First-principles data

- CrVO3 in P-1: r²SCAN+U maximum spin moment within an atomic sphere 2.40 μB
- MgMn3Ru3P4 in P-6m2: r2SCAN maximum spin moment within an atomic sphere 3.15 μB
- MnMo2S4 in C2/m: r2SCAN maximum spin moment within an atomic sphere 4.15 μB
- YAm2TaO6 in P21/c: r2SCAN maximum spin moment within an atomic sphere 6.10 μB, min E(other magnetic orders) − min E(altermagnetic orders) -13 meV per magnetic atom
- PaV(PO4)2 in P-3m1: r²SCAN+U maximum spin moment within an atomic sphere 2.19 μB
- CuSO4 (copper sulphate) in P21/m: r²SCAN+U+rVV10 maximum spin moment within an atomic sphere 0.69 μB, min E(other magnetic orders) − min E(altermagnetic orders) -0.6 meV per magnetic atom; vs measured: CuSO4 (Pnma): ordered moment 1 μB (powder, for Cu, neutron diffraction)
- LaUCl6 in P-6: r²SCAN+U maximum spin moment within an atomic sphere 2.78 μB
- Hf3Ti2In3 in P63/mcm: r2SCAN maximum spin moment within an atomic sphere 0.70 μB